[GGA-PBEsol] wurtzite CdSe [P63mc]: elastic stiffness c33 = 82.32 GPa, elastic stiffness c44 = 12.64 GPa, ν_VRH = 0.370, longitudinal wave velocity of the polycrystalline aggregate = 3.574 km s⁻¹, polycrystalline shear wave velocity = 1.622 km s⁻¹, Debye temperature from elastic wave velocities = 178.7 K; vs measured: C33 84.5 GPa (at room temperature, on a single crystal), C44 13.17 GPa (hexagonal, single crystal, constant electric field), Poisson's ratio 0.37, longitudinal speed of sound 3.68 km/s (polycrystal, 295 K, ultrasonic pulse-echo), transverse speed of sound 1.59 km/s, Debye temperature 181 K
[HSE06 hybrid DFT] CaCuPtSi2 [No. 119]: elastic stiffness c33 = 203.6 GPa, elastic stiffness c44 = 63.05 GPa, ν_VRH = 0.298, longitudinal wave velocity of the polycrystalline aggregate = 5.155 km s⁻¹, polycrystalline shear wave velocity = 2.767 km s⁻¹, Debye temperature from elastic wave velocities = 358.7 K
[rVV10] Sn2As2Te5 [P-3m1]: elastic stiffness c33 = 49.34 GPa, elastic stiffness c44 = 34.73 GPa, ν_VRH = 0.243
[GGA-PBEsol] La2CuGaSb [No. 123]: elastic stiffness c33 = 180.2 GPa, elastic stiffness c44 = 12.29 GPa, ν_VRH = 0.353, longitudinal wave velocity of the polycrystalline aggregate = 3.599 km s⁻¹, polycrystalline shear wave velocity = 1.715 km s⁻¹, Debye temperature from elastic wave velocities = 191.7 K
[GGA-PBEsol] BaRhCoP2 [No. 119]: elastic stiffness c33 = 130.7 GPa, elastic stiffness c44 = 49.45 GPa, ν_VRH = 0.261, longitudinal wave velocity of the polycrystalline aggregate = 5.052 km s⁻¹, polycrystalline shear wave velocity = 2.873 km s⁻¹, Debye temperature from elastic wave velocities = 361.9 K
[GGA-PBEsol] HfTaNbC3 [No. 99]: elastic stiffness c33 = 675.1 GPa, elastic stiffness c44 = 178.7 GPa, ν_VRH = 0.215, longitudinal wave velocity of the polycrystalline aggregate = 7.020 km s⁻¹, polycrystalline shear wave velocity = 4.230 km s⁻¹, Debye temperature from elastic wave velocities = 619.5 K
[GGA-PBEsol] CaCuIn5 [P4/mmm]: elastic stiffness c33 = 73.17 GPa, elastic stiffness c44 = 9.60 GPa, ν_VRH = 0.359, longitudinal wave velocity of the polycrystalline aggregate = 3.271 km s⁻¹, polycrystalline shear wave velocity = 1.533 km s⁻¹, Debye temperature from elastic wave velocities = 180.7 K
[HSE06 hybrid DFT] BaMgAg2Si [No. 119]: elastic stiffness c33 = 64.18 GPa, elastic stiffness c44 = 22.55 GPa, ν_VRH = 0.347, longitudinal wave velocity of the polycrystalline aggregate = 3.537 km s⁻¹, polycrystalline shear wave velocity = 1.710 km s⁻¹, Debye temperature from elastic wave velocities = 198.2 K
[GGA-PBEsol] Nb2AuC [No. 194]: elastic stiffness c33 = 338.2 GPa, elastic stiffness c44 = 72.47 GPa, ν_VRH = 0.326, longitudinal wave velocity of the polycrystalline aggregate = 5.390 km s⁻¹, polycrystalline shear wave velocity = 2.739 km s⁻¹, Debye temperature from elastic wave velocities = 373.7 K
[GGA-PBEsol] V2WTi2 [No. 166]: elastic stiffness c33 = 206.0 GPa, elastic stiffness c44 = 46.12 GPa, direction-averaged Drude plasma frequency = 4.979 eV, Drude plasma frequency for light polarized in the basal plane = 5.269 eV, free-carrier plasma energy in the c direction = 4.342 eV, mean ρ0 × λ over crystal directions = 7.468 10⁻¹⁶ Ω m²
[GGA-PBEsol] LaRhF6 [No. 148]: elastic stiffness c33 = 38.98 GPa, elastic stiffness c44 = 22.87 GPa, longitudinal wave velocity of the polycrystalline aggregate = 2.228 km s⁻¹, Debye temperature from elastic wave velocities = 202.6 K
[r2SCAN meta-GGA] Rb3NbO4 [No. 139]: elastic stiffness c33 = 82.97 GPa, elastic stiffness c44 = 24.25 GPa, ν_VRH = 0.288, longitudinal wave velocity of the polycrystalline aggregate = 4.725 km s⁻¹, polycrystalline shear wave velocity = 2.579 km s⁻¹, Debye temperature from elastic wave velocities = 324.3 K
[HSE06 hybrid DFT] TaVSi2As2 [No. 99]: elastic stiffness c33 = 381.0 GPa, elastic stiffness c44 = 97.31 GPa, ν_VRH = 0.217, longitudinal wave velocity of the polycrystalline aggregate = 6.397 km s⁻¹, polycrystalline shear wave velocity = 3.847 km s⁻¹, Debye temperature from elastic wave velocities = 514.1 K
[HSE06 hybrid DFT] InGa2N2As [P3m1]: elastic stiffness c33 = 242.7 GPa, elastic stiffness c44 = 40.57 GPa, ν_VRH = 0.309, empirically predicted hardness HV = 7.614 GPa, longitudinal wave velocity of the polycrystalline aggregate = 5.466 km s⁻¹, polycrystalline shear wave velocity = 2.876 km s⁻¹
[rev-vdW-DF2] P2Se3 [No. 164]: elastic stiffness c33 = 47.22 GPa, elastic stiffness c44 = 8.66 GPa, ν_VRH = 0.277
[GGA-PBEsol] Na2RhO2F [No. 164]: elastic stiffness c33 = 137.4 GPa, elastic stiffness c44 = 50.51 GPa, ν_VRH = 0.256, longitudinal wave velocity of the polycrystalline aggregate = 6.008 km s⁻¹, polycrystalline shear wave velocity = 3.442 km s⁻¹, Debye temperature from elastic wave velocities = 508.7 K
[GGA-PBEsol] ZnLaRu2Ge2 [P4mm]: elastic stiffness c33 = 126.5 GPa, elastic stiffness c44 = 1.39 GPa, direction-averaged Drude plasma frequency = 2.804 eV, Drude plasma frequency for light polarized in the basal plane = 2.873 eV, free-carrier plasma energy in the c direction = 2.663 eV, mean ρ0 × λ over crystal directions = 24.07 10⁻¹⁶ Ω m²
[GGA-PBEsol] LaNi2Si2 [I4/mmm]: elastic stiffness c33 = 180.3 GPa, elastic stiffness c44 = 74.64 GPa, ν_VRH = 0.292, longitudinal wave velocity of the polycrystalline aggregate = 5.756 km s⁻¹, polycrystalline shear wave velocity = 3.122 km s⁻¹, Debye temperature from elastic wave velocities = 412.6 K
[GGA-PBEsol] IrPtNi2Ge2 [No. 99]: elastic stiffness c33 = 360.5 GPa, elastic stiffness c44 = 36.72 GPa, direction-averaged Drude plasma frequency = 3.510 eV, Drude plasma frequency for light polarized in the basal plane = 3.496 eV, free-carrier plasma energy in the c direction = 3.537 eV, mean ρ0 × λ over crystal directions = 16.11 10⁻¹⁶ Ω m²
[HSE06 hybrid DFT] HfCuAl [P-6m2]: elastic stiffness c33 = 170.7 GPa, elastic stiffness c44 = 95.91 GPa, ν_VRH = 0.248, longitudinal wave velocity of the polycrystalline aggregate = 5.034 km s⁻¹, polycrystalline shear wave velocity = 2.915 km s⁻¹, Debye temperature from elastic wave velocities = 377.9 K
[GGA-PBEsol] LaYCu2O4 [No. 164]: elastic stiffness c33 = 240.7 GPa, elastic stiffness c44 = 11.23 GPa, ν_VRH = 0.388
[GGA-PBEsol] Ag2CaSrCl6 [No. 146]: elastic stiffness c33 = 45.68 GPa, elastic stiffness c44 = 8.54 GPa, ν_VRH = 0.412, longitudinal wave velocity of the polycrystalline aggregate = 3.636 km s⁻¹, polycrystalline shear wave velocity = 1.404 km s⁻¹, Debye temperature from elastic wave velocities = 160.5 K
[GGA-PBEsol] CaNiLiGa [No. 160]: elastic stiffness c33 = 50.25 GPa, elastic stiffness c44 = 19.83 GPa, ν_VRH = 0.303, longitudinal wave velocity of the polycrystalline aggregate = 4.434 km s⁻¹, polycrystalline shear wave velocity = 2.356 km s⁻¹, Debye temperature from elastic wave velocities = 297.7 K
[HSE06 hybrid DFT] LaCuAl2Ga [I4mm]: elastic stiffness c33 = 131.3 GPa, elastic stiffness c44 = 72.84 GPa, ν_VRH = 0.216, longitudinal wave velocity of the polycrystalline aggregate = 5.443 km s⁻¹, polycrystalline shear wave velocity = 3.277 km s⁻¹, Debye temperature from elastic wave velocities = 401.3 K